DFT results

According to r2SCAN, silicon at the carbon position (site 2 of 3) in Ta4TiC5 (tantalum titanium carbide) [R-3m, no. 166] (sublattice concentration 1/20) has a lattice constant a of 3.168 Å, a lattice constant c of 38.71 Å, a mean distance from the doped site to its 6 nearest neighbours of 2.409 Å and a change in volume per atom of 2.586 %.
At the r2SCAN level, iridium at the hafnium position in cubic hafnium(IV) nitride [I-43d, no. 220] (sublattice concentration 1/12) shows a lattice constant a of 6.738 Å, a mean distance from the doped site to its 8 nearest neighbours of 2.310 Å and a change in volume per atom of 1.377 %.
At the PBEsol level, BaCe2ZnS5 (barium cerium zinc sulfide) [I4/mcm, no. 140] shows a lattice constant a of 7.718 Å and a lattice constant c of 13.50 Å. In experiments on it, a = 7.91, c = 13.658 Å (diffraction).
According to r2SCAN, tin at the aluminum position (8-fold site) in Ba-Ga-Al compound BaGa4Al3 [P4/mmm, no. 123] (sublattice concentration 1/12) has a lattice constant a of 4.769 Å, a lattice constant c of 7.749 Å, a mean distance from the doped site to its 8 nearest neighbours of 2.828 Å and a change in volume per atom of 2.147 %.
According to r2SCAN, copper at the cadmium position in MgCd3Te4 (magnesium cadmium telluride) [P-43m, no. 215] (sublattice concentration 1/12) has a lattice constant a of 6.489 Å, a mean distance from the doped site to its 4 nearest neighbours of 2.603 Å and a change in volume per atom of -2.049 %.
According to r2SCAN, the Mn-Ir-Co compound Mn6IrCo [P-6m2, no. 187] has a lattice constant a of 5.040 Å and a lattice constant c of 3.956 Å.
At the r2SCAN level, In substituting for Ta in CuAl2-type Ta2Ni [I4/mcm] (1 in 16) shows a lattice constant a of 6.190 Å, a lattice constant c of 4.864 Å, a mean distance from the doped site to its 15 nearest neighbours of 3.016 Å and a change in volume per atom of 0.485 %.
According to r2SCAN+D3(BJ), indium at the aluminum position in Ca2Al2Se5 (calcium aluminum selenide) [P-3m1, no. 164] (sublattice concentration 1/8) has a lattice constant a of 4.023 Å, a lattice constant c of 16.69 Å, a mean distance from the doped site to its 4 nearest neighbours of 2.612 Å and a change in volume per atom of 1.340 %.
At the r2SCAN level, silver at the indium position in rock-salt indium phosphide (6.25% Ag substitution) shows a lattice constant a of 5.488 Å, a mean distance from the doped site to its 6 nearest neighbours of 2.689 Å and a change in volume per atom of -0.436 %.
According to r2SCAN, cobalt at the platinum position (site 1 of 2) in Ti3Pt2NiSi3 (titanium platinum nickel silicide) [P3m1, no. 156] (sublattice concentration 1/8) has a lattice constant a of 4.052 Å, a lattice constant c of 9.978 Å, a mean distance from the doped site to its 8 nearest neighbours of 2.404 Å and a change in volume per atom of -1.446 %.
At the r2SCAN+rVV10 level, PtSnMoS6 (platinum tin molybdenum sulfide) [P312, no. 149] shows a lattice constant a of 6.254 Å, a lattice constant c of 5.569 Å, a density of 5.301 g/cm³, a mean distance to the nearest neighbour of 2.421 Å and a mean spacing of the layers of 5.569 Å.
At the PBEsol level, Pb substituting for Sn (site 2 of 2) in MgSn4Te5 [C2/m] (1 in 12) shows a lattice constant a of 7.629 Å, a lattice constant b of 4.419 Å, a lattice constant c of 18.16 Å, a mean distance from the doped site to its 6 nearest neighbours of 3.199 Å and a change in volume per atom of 0.580 %.